1. Ti3Mo2C2N3 in R3m, at 8 GPa: LDA computed energy gap 0.00 eV
2. Ge1 Ta2 in I4/mmm: r2SCAN computed energy gap 0.00 eV [measured: Ge1 Ta2 (phase not stated): band gap 0 eV (a metal, no gap)]
3. Br1 H2 I3 Y2 in P-3m1, P-3m1-ordered, unlike-pair fraction 20%: HSE06+D3 computed energy gap 3.81 eV
4. C1 Cr3 N5 Ti3 in P3m1: HSE06 computed energy gap 0.00 eV
5. Ba5Se4Te in I4/m: LDA computed energy gap 1.90 eV
6. TaMo15 in Pm-3m, +1% biaxial strain in the (001) plane: HSE12 computed energy gap 0.00 eV
7. Hf1 S3 Se3 Zr2 in Cm, -0.8% isotropic strain within the (001) plane: HSE06+D3(BJ) computed energy gap 1.21 eV
8. As2 Ga1 In6 Sb5 in R3m: HSE06 computed energy gap 0.00 eV
9. Ruddlesden–Popper Sr3Ti2O7 in I4/mmm, -0.75% isotropic strain within the (100) plane: HSE06 computed energy gap 3.44 eV [measured: unstrained Sr3Ti2O7 (I4/mmm): band gap 3.44 eV (powder, 295 K, diffuse reflectance)]
10. Cr2 Fe1 Pt9 in P4/mmm: PBEsol+DMFT computed energy gap 0.00 eV
11. Ca2 Cr1 O6 Sb1 in C2/m, spiral magnetic structure, 120° turn angle: HSE06 computed energy gap 3.69 eV
12. GaSnBi in I4mm: SCAN computed energy gap 0.00 eV
13. stannite-type CZGeS: PBEsol computed energy gap 0.39 eV [measured: band gap 2.25 eV (stannite, 300 K, direct)]
14. La3 Si2 in P4/mbm, constrained to the Pu3Si2 lattice: LDA computed energy gap 0.00 eV
15. Ba6SnO8 in Fm-3m: GW (G0W0@HSE06) computed energy gap 3.14 eV
16. aluminum oxide bromide in Pmmn: GW (G0W0@PBEsol) computed energy gap 6.68 eV
17. tetragonal thallium indium telluride in I4/mcm, -1% isotropic strain within the (100) plane: LDA (VWN) computed energy gap 0.50 eV [measured: unstrained TlInTe2 (I4/mcm): band gap 0.86 eV (indirect)]
18. stannite-type Cu2HgGeS4, +2% uniaxial strain parallel to [100]: sX-LDA computed energy gap 1.21 eV [measured: unstrained Cu2HgGeS4 (high-temperature orthorhombic, Pmn21): band gap 1.6 eV]
19. Ga1 In3 S1 Se3 in Cm, +2% isotropic strain within the (100) plane: HSE06+D3 computed energy gap 1.04 eV
20. SnZnGe2O6 in R3: HSE06 computed energy gap 3.73 eV
21. Co2 Cu1 I1 O6 in R3: PBEsol computed energy gap 0.00 eV
22. C12H12N2Te2 in P-1, at 6 GPa: TASK computed energy gap 1.63 eV
23. Ag5Al4 in P-1, +0.75% uniaxial strain along [001]: r2SCAN computed energy gap 0.00 eV
24. Ta4Pd3Au in Pm: PBEsol computed energy gap 0.00 eV
25. I7 Nb3 Te1 in P3m1: PBEsol+DMFT computed energy gap 0.27 eV
26. beryllium monoxide in Fm-3m: HSE06 computed energy gap 10.37 eV [measured: BeO (P63mc): band gap 10.6 eV]
27. BaPbNCl in Pmm2, at 1.5 GPa: HSE06 computed energy gap 0.00 eV
28. dimanganese nitride in Pnnm, +1% isotropic strain within the (001) plane: HSE06 computed energy gap 0.00 eV
29. VWZn in P3m1, -1% biaxial strain in the (11-20) plane: BEEF-vdW computed energy gap 0.00 eV
30. N1 O1 Y8 in C2: AM05 computed energy gap 0.00 eV
31. Cd1 Mg1 S4 Zn2 in I-42m, +0.75% isotropic strain within the (001) plane: PBEsol computed energy gap 2.00 eV
32. Cu1 Ga2 In1 Te4 in I-42m: LDA computed energy gap 0.00 eV